When TiFeCoSi (space group F-43m, cubic) (ε_biax = +0.75% in the (001) plane) is calculated with WC, the theoretical E_gap is 0.00 eV.
We ran DFT (PBEsol) on Ir4P4TeS3 (space group R3, rhombohedral) and found that its theoretical E_gap is 1.10 eV.
We ran SCAN+rVV10 on MgPtPdSn (space group F-43m, cubic) and found that its theoretical E_gap is 0.00 eV.
We ran PBE0 on Y2ScInN4 (space group Cmmm, orthorhombic) and found that its theoretical E_gap is 2.60 eV.
When SiC (4H polytype, P63mc) at ambient pressure is measured, the band gap is 3.26 eV. When 10H-SiC (space group P3m1, trigonal) (at 8 gigapascals) is calculated with r²SCAN+D4, the theoretical E_gap is 2.38 eV.
In experiments on SrSnP2O8 (phase not stated), the optical gap is 3.76 eV (UV absorption edge, UV-Vis absorption). We ran DFT (PBEsol) on SrSnP2O8 (space group C2/m) and found that its theoretical E_gap is 3.74 eV.
We ran GLLB-SC on MgCd2S2Te (space group P3m1, trigonal) (ε_biax = +3% in the (0001) plane) and found that its theoretical E_gap is 1.19 eV.
When HfRu2Ge (space group P4/mmm) (on the lattice of TiRu2Ge) is calculated with hybrid DFT (HSE06), the theoretical E_gap is 0.00 eV.
When GaAl5PAs5 (space group P3m1) (-1.2% biaxial strain in the (0001) plane) is calculated with hybrid DFT (HSE06), the theoretical E_gap is 2.02 eV.
We ran DFT (r2SCAN) on Mg2Cd3S5 (space group R3m) (+1.5% biaxial strain in the (0001) plane, other dimensions held) and found that its theoretical E_gap is 2.09 eV.
We ran DD-RSH-CAM on Al3PAsSb (space group C2221, orthorhombic) and found that its theoretical E_gap is 1.82 eV.
When CaSn2Se3 (space group Immm) (+1.5% shear strain between [001] and [010]) is calculated with DFT (LDA), the theoretical E_gap is 0.37 eV.
When ZrHf3C4 (space group Cmmm, orthorhombic) is calculated with DFT (PBEsol), the theoretical E_gap is 0.00 eV.
We ran HSE03 on Rh2Cu3 (space group R-3m, rhombohedral) (ε_biax = +0.5% in the (0001) plane) and found that its theoretical E_gap is 0.00 eV.
When KScS2 (space group P-3m1, trigonal) is calculated with LC-ωPBE, the theoretical E_gap is 7.83 eV.
We ran hybrid DFT (HSE06) on LiIrS2 (space group R-3m, rhombohedral) and found that its theoretical E_gap is 2.12 eV.